compound; symmetry; case; functional; remark; result; observed
Hf4C3O; R-3m, rhombohedral; -; SevenNet-0 (machine-learned potential); -; bulk elastic modulus 226 GPa; -
Pd6InSb; P4/mmm, tetragonal; -; PET-OMAD-S (machine-learned potential); -; bulk elastic modulus 166 GPa; -
Al; Fm-3m; at 5 GPa; GGA-PBEsol; -; mean atomic volume 15.3 Å^3/atom; Al (Fm-3m) at ambient pressure: volume 16.60 Å³/atom (diffraction)
MnCoP; P-62m, hexagonal; with the lattice vectors of MnRhP; PBEsol+DMFT; -; "highest long-lived on-site d-electron moment in the paramagnetic (PM) phase 3.391 μB; max. d-shell μ_inst 3.578 μB"; -
Fe3In; Fm-3m, cubic; -; WC; -; E_f 0.17 eV atom⁻¹; -
Ba3ZnP2O; P4/mmm; -; evGW@r²SCAN; -; calculated smallest direct gap 1.696 eV; -
FeAu5; Cmmm, orthorhombic; -; MGGAC; not the ground state; net magnetization 0.55 Bohr magnetons per atom; -
Zr3Bi2Sb; Cmcm, orthorhombic; -4.5% uniaxial deformation along [010], cell otherwise fixed; HSE; -; calculated Eg 0.00 eV; -
nevskite (bismuth monoselenide); -; -; vdW-DF3-opt2; -; calculated Eg 0.00 eV; -
HfSnO4; Pm, monoclinic; -; r²SCAN; -; mean atomic volume 11.6 Å^3/atom; -
PbZn2O3; Immm, orthorhombic; 10 GPa; AM05; -; mean atomic volume 11.7 Å^3/atom; -
In2GeF4; I4/mmm, tetragonal; -; rev-vdW-DF2; -; median optical excitation energy 3.726 eV; -